DFT results

r²SCAN predicts that monoclinic Co3AlSi5 (C2/c) has a formation energy of -0.39 eV per atom.

r2SCAN+rVV10 predicts that Ni_Li in monoclinic LiSO3F (C2/m) (site fraction 1/8) has a calculated widest gap near the Fermi level of 1.298 eV and a calculated gap between filled and empty levels of 1.298 eV.

HISS predicts that the (1 1 0) surface of orthorhombic Ba2CdAsBi (Cmc21) (film thickness 13.7 Å) has an ionization energy of 2.89 eV.

HSE predicts that the (10-10) surface of hexagonal Mg3Y3Cu2Ga (P-62m) (film thickness 19.3 Å) has a work function of 3.16 eV.

TM predicts that V_Pd^{0} (site 4 of 4) in monoclinic Ca3MgPd8 (Cm) (36 atoms per supercell) has a density of states within about 0.4 eV of the Fermi level of 0.543 states/eV per atom.

r²SCAN predicts that Au_Ni^{0} in trigonal AuNiBi2 (P-3m1) (36-site supercell, all Δμ = 0 relative to the elemental phases) (remark: doubtful) has a formation energy of 0.04 eV.

GGA-PBEsol predicts that the (1 0 0) surface of orthorhombic ZrTiAs2Te2 (Imm2) (film thickness 3.6 Å) has a mean distance to the nearest neighbour of 2.577 Å, a distance between the film's outermost nuclei of 2.866 Å and a shortest distance between two atoms of 2.471 Å.

SOGGA gives Ag_Cu^{0} (site 3 of 3) in monoclinic Ag2Cu3NiSn2 (Pm) (32 atoms per supercell) a density of states within about 0.4 eV of the Fermi level of 0.371 states/eV per atom.

TM predicts that orthorhombic CaCu2O4 (Pmna) has a calculated widest gap near the Fermi level of 1.042 eV and a calculated gap between filled and empty levels of 1.042 eV.

PBEsol+D3 predicts that the (010) surface of CaAuBiSe3 (P21/m) (8.1 Å film) has an ionization energy of 5.02 eV.

GGA-PBEsol gives Sb_Se in a sheet of In2S2Se (11.1% Sb doping) (remark: doubtful) a net spin moment of the cell of 1 μB.

PBEsol+DMFT gives orthorhombic YRhAuAg (Pmmm) a largest lasting moment of a d shell in the paramagnet of 0.010 μB and a largest instantaneous moment of a d shell of 1.139 μB.

r²SCAN predicts that Al_In (site 3 of 3) in tetragonal NiIn6 (P4/mmm) (site fraction 1/24) has a mean distance from the doped site to its 2 nearest neighbours of 2.443 Å.

r²SCAN gives Fe_Pt in tetragonal SnPtO4 (I41md) (25% Fe doping) (remark: doubtful: the moment doesn't fit the electron count, so bands are partly filled on this k-mesh) a net spin moment of the cell of 4.658 μB and a largest spin moment on one atom of 3.886 μB.

HSE predicts that orthorhombic Ba2Sr3Au2O8 (Fmm2) has a volume of 16.1 Å³ per atom.

HSE gives a sheet of HfSe3 an ionization energy of 5.83 eV.

HISS predicts that the (010) surface of MgBeSe2 (Cm) (3.8 Å film) has an ionization energy of 7.23 eV.

optB88-vdW predicts that the (11-20) surface of rhombohedral YZrHCl (R3m) (film thickness 7.0 Å) has an ionization energy of 3.09 eV.

BEEF-vdW predicts that Te substituting for P (4-fold site) in Sr2Pd4P3 (I-4m2) (1 in 15) has a density of states within about 0.4 eV of the Fermi level of 0.403 states/eV per atom.

WC predicts that tetragonal ordered ScSe0.8S0.2 (I4/m) has a density of states within about 0.2 eV of the Fermi level of 0.442 states/eV per atom.

PET-OMat-S (machine-learned potential) gives the (11-20) surface of trigonal ordered Mg0.5Zn0.5S (P3m1) (film thickness 5.8 Å) a surface energy of 0.46 J/m².

DD-RSH-CAM predicts that M'-YTaO4 (P2/c) has a calculated widest gap near the Fermi level of 6.938 eV and a calculated gap between filled and empty levels of 6.938 eV. In the lab, it shows an optical gap of 5.1 eV (at an unstated temperature, from absorption and luminescence, on a powder).

MGGAC gives tetragonal LiSr2CuO4 (P4/mmm) a calculated widest gap near the Fermi level of 0.681 eV and a calculated gap between filled and empty levels of 0.681 eV.

r²SCAN predicts that Pt_V^{0} in rhombohedral Hf2V3Pt (R-3m) (24 atoms per supercell) has a mean outward shift of the defect site's first shell of neighbours of 0.053 Å and a largest shift of a host atom of 0.078 Å.

GGA-PBEsol predicts that a (0001)-oriented film of YbAl2Ge2 (approx. thickness 14 Å, Ga instead of the outermost Al) (remark: doubtful) has a density of states within about 0.2 eV of the Fermi level of 1.442 states/eV per atom.

HSE gives monoclinic Ag3Pd2Sn (C2) a calculated band gap of 0.00 eV.

r2SCAN+SOC predicts that Sb substituting for Sn in Sc3Pd2NiSn3 (P31m) (1 in 9) has a density of states within about 0.4 eV of the Fermi level of 0.369 states/eV per atom.

WC gives Mg4Rh2AuCu (R-3m) a density of states within about 0.4 eV of the Fermi level of 0.377 states/eV per atom.

N12 predicts that tetragonal UNiAs2 (P4/nmm) has a density of states within about 0.4 eV of the Fermi level of 1.487 states/eV per atom and a largest spin moment on one atom of 1.670 μB.

WC gives the (1 1 0) surface of tetragonal VPt8 (I4/mmm) (film thickness 5.9 Å) a density of states within about 0.2 eV of the Fermi level of 0.993 states/eV per atom.

HSE03 gives the (0 0 1) surface of tetragonal Ti2Au (I4/mmm) (film thickness 5.6 Å) (remark: doubtful: it includes the strain energy of another functional's geometry) a surface energy of 3.13 J/m².

r²SCAN gives the (1 0 0) surface of monoclinic RuCoNi (C2/m) (film thickness 20.9 Å) a work function of 4.52 eV.